First-principles data

When W4SeS7 (Cm) (-1% biaxial strain in the (100) plane) is calculated with PBE+D3(BJ), the hole mass (harmonic mean over directions) is 0.707 m_e, the energy relative to the unstrained cell is 3.452 meV/atom and the mean in-plane stress, positive in tension is -3.043 GPa. We ran PBE on tetragonal VWO4 (I-4m2, no. 119) and found that its magnetic moment is 0.4 μB per atom. We ran PET-OMat-S (machine-learned potential) on Mn2Fe2PdNi3 (P4mm) (+0.75% uniaxial strain along [001]) and found that its volume is 12 Å³ per atom. We ran PET-OMat-S (machine-learned potential) on monoclinic Sn2CuAgNi4 (Pm, no. 6) (shear strain of +3% between the [001] and [010] directions) and found that its energy relative to the unstrained cell is 1.508 meV/atom and its shear stress is 1.151 GPa. We ran LDA on orthorhombic ordered FeSn0.25Ge1.75 (Amm2, no. 38) ((100)-plane biaxial strain: -2%) and found that its magnetic moment is 0.4 μB per atom. We ran MACE-MPA-0 (machine-learned potential) on Co6ZnGeC2 (P4/mmm) (remark: without LO-TO splitting) and found that its highest zone-center phonon is 641 cm⁻¹. When tetragonal Sn3In3ZrSr (P4mm, no. 99) is calculated with SevenNet-0 (machine-learned potential), the volume is 26 Å³ per atom. We ran PBE+D3(BJ) on β-lithium aluminum hydride ([001] axis strained uniaxially by +1%) (remark: doubtful) and found that its hole mass (harmonic mean over directions) is 5.049 m_e. We ran PBEsol on PbSi3C2Ge2 (P3m1) and found that its density of states within about 0.2 eV of the Fermi level is 0.220 states/eV per atom. When rhombohedral ordered Cd0.2Hg0.8S0.8Te0.2 (R3m, no. 160) is calculated with MACE-MPA-0 (machine-learned potential), the bulk modulus is 43 GPa. When orthorhombic InYBa2Se5 (Cmc2_1, no. 36) ((001)-plane biaxial strain: +0.5%) is calculated with HSE06@PBE, the calculated smallest direct gap is 1.982 eV. Experimentally, unstrained InYBa2Se5 (Cmc21) has a band gap of 2.31 eV (powder, diffuse reflectance). When HfTiN2 (P4/mmm) (on the lattice of HfZrN2) is calculated with PBE, the density of states within about 0.2 eV of the Fermi level is 0.494 states/eV per atom, the mean Fermi velocity is 6.321 10⁵ m/s, the shear modulus (Hill average) is 129.4 GPa, the Young's modulus (Hill average) is 309.8 GPa, the elastic constant C11 is 346.5 GPa and the elastic constant C12 is 81.96 GPa. When trigonal Bi2VCr (P-3m1, no. 164) (ε_biax = +1.6% in the (0001) plane, all other strains zero) is calculated with PBE, the magnetic moment is 1.2 μB per atom. When tetragonal rubidium tetrachloropalladate (P4/mmm, no. 123) ((001)-plane biaxial strain: +1.6%) is calculated with PBE, the volume is 35 Å³ per atom. We ran GFN1-xTB (tight binding) on hexagonal diamond tin (P6_3/mmc, no. 194) and found that its shear modulus (Hill average) is 20.52 GPa, its Young's modulus (Hill average) is 55.05 GPa, its elastic constant C11 is 87.81 GPa, its elastic constant C12 is 46.77 GPa, its elastic constant C13 is 39.21 GPa and its elastic constant C33 is 94.26 GPa. Experimentally, Sn (I41/amd) has a Young's modulus of 53.94 GPa (polycrystal, 298 K). Experimentally, Sn (β-Sn (white), I41/amd) has a shear modulus of 19.9 GPa. We ran PET-OMat-S (machine-learned potential) on orthorhombic TiVGe2Si2 (F222, no. 22) and found that its shear modulus (Hill average) is 103.2 GPa and its Young's modulus (Hill average) is 248.7 GPa.